DFT results

In3Al3SbP2As3 in P31m, trigonal, (10-10)-oriented surface, t_film = 18.6 Å; HSE06@PBE; electron affinity: 3.6 eV
cubic SrSnO3 in Pm-3m; PET-OMAD-S+D3(BJ) (machine-learned potential); cell volume per atom: 13 Å3/atom [experimental value: SrSnO3 (Pnma): volume = 13.07 Å³/atom (diffraction)]
Ga2AlBN4 in Pm, monoclinic, Vac_B (q = 0), 32-atom supercell, referenced to the pure elements; PBEsol (remark: doubtful); defect formation enthalpy ΔHf: 6.8 eV
W3MoO12 in P4, N substituting for O (site 6 of 6), 8.33% N; PBEsol; length of lattice vector a: 5.280 angstrom; c lattice constant: 7.896 angstrom; ⟨dNN⟩ at the dopant site: 1.810 angstrom; relative change in volume per atom: 1.748 %
TiMoN (titanium molybdenum nitride) in I-4m2, tetragonal; PET-OMAD-S (machine-learned potential) (remark: without LO-TO splitting); highest-frequency Γ mode without LO–TO splitting: 660 cm^-1
InAlSe2 (indium aluminum selenide), two-dimensional crystal; r²SCAN; highest Gamma-point phonon wavenumber of the calculated cell: 397.2 cm^-1
MgHgS2 (magnesium mercury sulfide) in P4/mmm, tetragonal, (110)-oriented surface, t_film = 8.1 Å; PBE; surface energy σ: 0.2 J/m^2
Ti2TaHfSi4 (titanium tantalum hafnium silicide) in Pmmm, orthorhombic; AM05; cell volume per atom: 15 Å3/atom